Calculations on an AlGaPSb(11-20) slab (space group R3m, rhombohedral) (film 4.1 angstroms in thickness) with HSE06@PBE yield a calculated E<sub>gap</sub> of 2.32 eV.
Calculations on SiGe (space group C2/m, monoclinic) with GFN1-xTB (tight binding) yield a calculated largest gap near E<sub>F</sub> of 0.244 eV and a calculated gap between the highest occupied and lowest unoccupied levels of 0.244 eV. When Si0.5Ge0.5 (alloy, amorphous) is measured, the optical gap is 1.45 eV (film, hydrogenated a-Si,Ge:H, about 50 at.% Ge, glow discharge, Tauc plot).
With r2SCAN+rVV10, we obtain for HSnPO<sub>3</sub> (space group Cc, monoclinic) a calculated E<sub>gap</sub> of 3.72 eV.
With GGA-PBEsol, we obtain for a Sn<sub>Al</sub> center in tetragonal γ-AlLiO<sub>2</sub> (1 in every 8 substituted) a cell length a of 5.253 Å, a unit-cell edge length c of 6.327 Å, a ⟨d<sub>NN</sub>⟩ (dopant site, 4-fold coordination) of 2.060 Å and a per-atom volume change ΔV/V<sub>0</sub> of 4.344 %.
Calculations on an AlSc<sub>3</sub>N<sub>4</sub>(11-20) slab (space group R-3m, rhombohedral) (film 4.7 angstroms in thickness) with SCAN (remark: doubtful: it includes the strain energy of another functional's geometry) yield a surface energy per unit area of 3.22 J m⁻².
Calculations on InAl6P5As2 (space group Imm2) with MACE-MPA-0 (machine-learned potential) yield a bulk modulus of 88 GPa.
With PBE+D3(BJ), we obtain for MoSnSeS<sub>3</sub> (space group Pm, monoclinic) a D(E) averaged from about 0.4 eV below to about 0.4 eV above E<sub>F</sub> of 0.289 states/eV per atom.
With GGA-PBEsol, we obtain for AlGa<sub>2</sub>NP<sub>2</sub> (space group Imm2, orthorhombic) a cell length a of 3.616 Å, a unit-cell edge length b of 3.666 Å, a unit-cell edge length c of 15.02 Å, a density ρ of 4.044 g/cm3, an average nearest-neighbour interatomic distance of 2.159 Å and a minimum interatomic distance of 1.990 Å.
With r²SCAN, we obtain for a Pt<sub>2</sub>PdCs<sub>2</sub>Se<sub>4</sub>(110) slab (space group Fmmm, orthorhombic) (film 8.6 angstroms in thickness) an average nearest-neighbour interatomic distance of 2.698 Å, a slab thickness between the outermost nuclei of 7.241 Å and a minimum interatomic distance of 2.347 Å.
With GGA-PBEsol, we obtain for Cu2Al3 (space group I4/mmm) a D(E) averaged from about 0.4 eV below to about 0.4 eV above E<sub>F</sub> of 0.330 states/eV per atom.
With PBE+D3(BJ), we obtain for Sc2SeTe2 (space group R-3m) a formation energy from the elements of -1.35 eV/atom.
With r²SCAN, we obtain for a V<sub>Mg</sub><sup>×</sup> center in Zn<sub>2</sub>MgTe<sub>3</sub> (space group Imm2, orthorhombic) (30 atoms per supercell) a calculated largest gap near E<sub>F</sub> of 2.065 eV and a calculated gap between the highest occupied and lowest unoccupied levels of 0.000 eV.
With rev-vdW-DF2, we obtain for Ge5Si2C (space group P3m1) a D(E) averaged from about 0.4 eV below to about 0.4 eV above E<sub>F</sub> of 0.098 states/eV per atom.
With PET-MAD-S 1.6 (machine-learned potential), we obtain for a MoWC(11-20) slab (space group P3m1, trigonal) (film 6.1 angstroms in thickness) a surface energy per unit area of 3.30 J m⁻².
With GGA-PBE, we obtain for a B27 TiSi(100) slab (film 9.7 angstroms in thickness) a WF of 2.98 eV.
With rigid-ion Morse (force field), we obtain for Zr3GeO8 (space group I-42m) a volume of 11.1 Å^3/atom. Experiment gives Zr3GeO8 (I-42m) a volume of 10.91 Å³/atom (diffraction).